| formula | space group | case | functional | Néel point from a spin-model fit to magnetic orders [K] | experiment |
|---|---|---|---|---|---|
| MnF (manganese monofluoride) | #139 | transition: Néel | r2SCAN+U fit to orders, Monte Carlo | 115 | - |
| Rb2CuFeCl6 | #225 | transition: Néel | r2SCAN+rVV10 fit to orders, Monte Carlo | 63 | - |
| LiFe2F6 | #102 | - | r2SCAN+U fit to orders, Monte Carlo | 97 | Néel temperature = 105 K (by neutron diffraction, on a powder) |
| CrVO3 | #148 | transition: Néel | r2SCAN+U fit to orders, Monte Carlo | 144 | CrVO3 (phase not stated): Néel temperature = 163 K (approximate) |
| CoRh2Se4 | #227 | transition: Néel | r2SCAN+rVV10 fit to orders, Monte Carlo | 377 | - |
| BaMn2P2 | #139 | transition: Néel | r2SCAN fit to orders, Monte Carlo | 611 | Néel temperature = 795 K (by magnetic susceptibility, on a single crystal) |
| Li2FeO3 | #5 | transition: Néel | r2SCAN+U fit to orders, Monte Carlo | 40 | - |
| LiTl2FeCl6 | #127 | transition: Néel | r2SCAN+U+rVV10 fit to orders, Monte Carlo | 226 | - |
| CaVHO2 | #140 | - | r2SCAN fit to orders, Monte Carlo | 499 | - |
| KMnBr3 | I4/mcm | transition: Néel | r2SCAN+U+rVV10 fit to orders, Monte Carlo | 72 | - |
| CdCl2-type CoCl2 | R-3m | - | r2SCAN+U+rVV10 fit to orders, Monte Carlo | 20 | Néel temperature = 25 K (hexagonal layer, weighted mean of several measurement methods) |
| CsVF3 | #194 | transition: Néel | r2SCAN+U fit to orders, Monte Carlo | 86 | - |
| KNiFeF6 | #47 | - | r2SCAN+U fit to orders, Monte Carlo | 283 | - |
| MnNbF6 | #2 | transition: Néel | r2SCAN fit to orders, Monte Carlo | 44 | - |
| Rb3Mn2Cl7 | I4/mmm | - | r2SCAN+U+rVV10 fit to orders, Monte Carlo | 66 | Néel temperature = 64.5 K (Sr3Ti2O7 type, three-dimensional ordering, approximate) |
| orthorhombic lithium manganese(III) oxide | - | - | r2SCAN+U fit to orders, Monte Carlo | 141 | Néel temperature = 261.5 K (by neutron diffraction, on a powder) |
| VReCl6 | #149 | transition: Néel | r2SCAN+U fit to orders, Monte Carlo | 112 | - |
| SrVHO2 | #123 | transition: Néel | r2SCAN fit to orders, Monte Carlo | 428 | Néel temperature = 378 K |
| CoI2 (cobalt iodide) | #33 | transition: Néel | r2SCAN+U+rVV10 fit to orders, Monte Carlo | 79 | CoI2 (CdI2 type, P-3m1): Néel temperature = 12 K |
| brownmillerite-type Ca2MnFeO5 | - | - | r2SCAN+U fit to orders, Monte Carlo | 307 | Néel temperature = 407 K (brownmillerite) |
| MnB2O4 | #82 | transition: Néel | r2SCAN+U fit to orders, Monte Carlo | 32 | - |
| CsMn4As3 | #123 | transition: Néel | r2SCAN+rVV10 fit to orders, Monte Carlo | 447 | - |
| rocksalt cobalt(II) oxide | - | - | r2SCAN+U fit to orders, Monte Carlo | 283 | Néel temperature = 291 K (cubic) |
| MgMn2(BO3)2 | P21212 | transition: Néel | r2SCAN+U fit to orders, Monte Carlo | 27 | - |